Calculated properties

Calculations on V2TiHfO8 (P2) (pressure: 1.5 GPa) with MACE-MPA-0 (machine-learned potential) yield a mean atomic volume of 12.2 Å3/atom. Calculations on Sc2InAlN4 (Pmmm) with DFT-LDA yield a mean atomic volume of 10.6 Å3/atom. In experiments on unstrained TiPdGe (P-62m), the volume is 15.52 Å³/atom (293 K, diffraction). Calculations on TiPdGe (P-62m) (-3% biaxial strain in the (0001) plane) with DFT (PBEsol) yield a mean atomic volume of 14.9 Å3/atom. Calculations on CdCaAsI (Pmm2) with PBE+SOC yield a mean atomic volume of 39.6 Å3/atom. Experimentally, unstrained Sn (I41/amd) has a volume of 27.05 Å³/atom (diffraction). Calculations on white tin (tin) (under uniaxial strain of -1.6% in the [110] direction) with DFT (PBE) yield a mean atomic volume of 28.2 Å3/atom. Calculations on silver antimony selenide (AgSbSe2) (P4/mmm) (under uniaxial strain of +0.75% in the [110] direction) with DFT (PBEsol) yield a mean atomic volume of 22.7 Å3/atom. In experiments on unstrained ScAlO3 (Pnma), the volume is 9.30 Å³/atom (293 K, diffraction). With DFT (PBE), we obtain for scandium aluminate (ScAlO3) (Cm) ((100) in-plane biaxial strain of -2%) a mean atomic volume of 11.2 Å3/atom. With PET-MAD-S 1.6 (machine-learned potential), we obtain for ZnCdSi (P-6m2) (pressure: 8 GPa) a mean atomic volume of 16.8 Å3/atom. When unstrained AgF (Fm-3m) is measured, the volume is 14.89 Å³/atom (diffraction). Calculations on rock-salt AgF (Fm-3m) (+1.5% biaxial strain in the (001) plane) with DFT (PBE) yield a mean atomic volume of 15.9 Å3/atom. With PET-OMat-S (machine-learned potential), we obtain for SnTiBa2O6 (P4/mmm) a mean atomic volume of 13.9 Å3/atom. Calculations on Ga2TeSe (P-3m1) with MACE-MPA-0+D3(BJ) (machine-learned potential) yield a mean atomic volume of 27.0 Å3/atom. With DFT-LDA, we obtain for Sc3B5N8 (P3m1) a mean atomic volume of 9.6 Å3/atom. Calculations on ε-iron monosilicide with r2SCAN meta-GGA yield a mean atomic volume of 10.7 Å3/atom. Calculations on lanthanum yttrium sulfide (LaYS3) (P3m1) with DFT (PBE) yield a mean atomic volume of 25.2 Å3/atom. Measurements on LiI (Fm-3m) at ambient pressure find a volume of 27.00 Å³/atom (diffraction). With r2SCAN+D3(BJ), we obtain for rocksalt lithium iodide (pressure: 3 GPa) a mean atomic volume of 23.9 Å3/atom. Measurements on MnNi (Pm-3m) at ambient pressure find a volume of 13.23 Å³/atom (diffraction). Calculations on B2 MnNi (Pm-3m) (pressure: 8 GPa) with PET-OMat-S (machine-learned potential) yield a mean atomic volume of 11.9 Å3/atom.